Simulation summary

According to DFT-PBE, NbAlO4 (#115) (at 10 GPa) (remark: doubtful) has a mh* (harmonic average over directions) of 1.068 m_e. As measured, Mg2Ge (CaF2 type, Fm-3m) at ambient pressure has a hole mass of 0.31 m_e (single value for the two degenerate upper valence bands). As measured, Mg2Ge (Fm-3m) at ambient pressure has a melting point of 1100 °C, or 1373 K. According to DFT-r2SCAN, cubic Mg2Ge (at 1 GPa) has a mh* (harmonic average over directions) of 0.207 m_e and a melting temperature of 1516 K. According to rev-vdW-DF2, MoWS3Se (#156) (+2% biaxial strain in the (0001) plane) has a mh* (harmonic average over directions) of 0.698 m_e, a strain energy Es of 11.47 meV/atom and an average of the two in-plane principal stresses (tension taken as positive) of 4.956 GPa. At the DFT-PBE level, Ge5Si11 (#6) shows a mh* (harmonic average over directions) of 0.161 m_e. According to DFT-r2SCAN, SiO2 (#70) (+0.5% biaxial strain in the (001) plane) has a mh* (harmonic average over directions) of 2.395 m_e. According to PBE+U+D3, AuCsO (#63) (remark: doubtful) has a mh* (harmonic average over directions) of 1.899 m_e. At the DFT-PBEsol level, ZrHfBa2O6 (#225) (-0.5% biaxial strain in the (001) plane) (remark: doubtful) shows a mh* (harmonic average over directions) of 1.152 m_e. At the PBE+D3 level, ZnMgO2 (#156) (+2% biaxial strain in the (10-10) plane) (remark: doubtful) shows a mh* (harmonic average over directions) of 0.759 m_e. According to rSCAN, Mg2GeSiN4 (#7) has a mh* (harmonic average over directions) of 1.553 m_e. According to DFT-PBEsol, NbTaO5 (#6) (-1% uniaxial strain along [001]) (remark: doubtful) has a mh* (harmonic average over directions) of 2.039 m_e. According to DFT-PBEsol, Al2TaVO8 (P2) (remark: doubtful) has a mh* (harmonic average over directions) of 1.235 m_e. According to DFT-PBE, Al2MnTe4 (#121) has a mh* (harmonic average over directions) of 0.705 m_e and a maximum atom-resolved spin moment of 4.056 μ_B. As measured, ZnTe (F-43m) has a shear modulus of 23.4 GPa, a Young's modulus of 61.1 GPa, a Poisson's ratio of 0.3 and a longitudinal speed of sound of 3.8 km/s (298 K). As measured, ZnTe (phase not stated) has a hole mass of 0.6 m_e (directional geometric average mass). At the BLYP+D3(BJ) level, ZnTe (#180) shows a mh* (harmonic average over directions) of 0.307 m_e, an arithmetic mean of the Voigt and Reuss shear moduli of 32.52 GPa, a VRH Young's modulus of 83.58 GPa, a νH of 0.285, a polycrystalline longitudinal sound velocity of 4.121 km/s and a shear sound speed (polycrystalline) of 2.260 km/s. At the DFT-PBE level, Ta2ScLuSe8 (#8) (-1.5% biaxial strain in the (010) plane) shows a mh* (harmonic average over directions) of 0.457 m_e, a strain energy Es of 3.086 meV/atom and an average of the two in-plane principal stresses (tension taken as positive) of -1.181 GPa. According to PBE+U, TiCaBaO4 (#107) has a mh* (harmonic average over directions) of 1.390 m_e. At the GFN1-xTB (tight binding) level, ZrSi7C8 (#6) shows a mh* (harmonic average over directions) of 4.085 m_e.